Computed values

When LaSc2Zn [P4mm] is calculated with HSE06 (remark: without LO-TO splitting), the highest phonon wavenumber at q = 0 (without LO–TO splitting) is 198 cm-1. When Nb2ZnGa5 [Cmmm] (in the Hf2ZnGa5 lattice) is calculated with r2SCAN (remark: without LO-TO splitting), the highest phonon wavenumber at q = 0 (without LO–TO splitting) is 235 cm-1. We ran PET-OMAD-S (machine-learned potential) on CaAg2In [P4/mmm] (remark: without LO-TO splitting) and found that its highest phonon wavenumber at q = 0 (without LO–TO splitting) is 204 cm-1. We ran r2SCAN on Hf3Rh [Fm-3m] (in the Nb3Rh lattice) (remark: without LO-TO splitting) and found that its highest phonon wavenumber at q = 0 (without LO–TO splitting) is 177 cm-1. When LiHfIrSn [F-43m] is calculated with PET-MAD-S 1.6+D3(BJ) (machine-learned potential) (remark: without LO-TO splitting), the highest phonon wavenumber at q = 0 (without LO–TO splitting) is 366 cm-1. When unstrained TaS2 (2H, P63/mmc) is measured, the highest zone-centre phonon is 404 cm⁻¹ (single crystal, 300 K, Raman spectroscopy). When 3R-TaS2 [R3m] (+2% biaxial strain in the (0001) plane, other dimensions held) is calculated with rVV10 (remark: without LO-TO splitting), the highest phonon wavenumber at q = 0 (without LO–TO splitting) is 378 cm-1. We ran SevenNet-0 (machine-learned potential) on Cu2Sb-type MnAlGe [P4/nmm] (remark: without LO-TO splitting) and found that its highest phonon wavenumber at q = 0 (without LO–TO splitting) is 298 cm-1. We ran PBEsol on PdRh2 [Immm] (remark: without LO-TO splitting) and found that its highest phonon wavenumber at q = 0 (without LO–TO splitting) is 213 cm-1.